DFT results

When In substituting for Sn in SnSi3C2Ge2 in P3m1 (1 in 4) is calculated with PET-OMat-S (machine-learned potential), the substitution energy is 0.00 eV.

Experimentally, C (graphene, P63/mmc) has a work function of 4.5 eV (monolayer, UPS). We ran rev-vdW-DF2 on a sheet of C in Fmmm, #69 (2 layers) and found that its workfunction is 4.43 eV.